Simulation summary

AuCs5P2 in R-3m was studied in r²SCAN+rVV10, where its magnetic moment equals 0.00 μ_B/atom.
Within r²SCAN, Zr3Os in Cmcm is found to have a magnetic moment of 0.00 μ_B/atom.
Cl9Fe2Na7O2 in C2/m was studied in r²SCAN+U, where its magnetic moment equals 0.00 μ_B/atom.
BaMgI4 in I-42m was studied in r²SCAN+rVV10, where its magnetic moment equals 0.00 μ_B/atom.
Within GGA-PBE, EuMg2Sb2 in P-3m1 is found to have a magnetic moment of 1.40 μ_B/atom. In experiments on EuMg2Sb2 (P-3m1), the saturation moment per atom is 1.4 μB (trigonal CaAl2Si2-type, single crystal, in a saturating field, 1.8 K, isothermal magnetization up to 5.5 T).
Within PBE0, AlF6Y in Fm-3m is found to have a magnetic moment of 0.00 μ_B/atom.
F6TiTl3 in Immm was studied in r²SCAN+U (remark: the magnetic order is undecided), where its magnetic moment equals 0.10 μ_B/atom.
Within r²SCAN, Mg2Rh3Y in P-3m1 is found to have a magnetic moment of 0.00 μ_B/atom.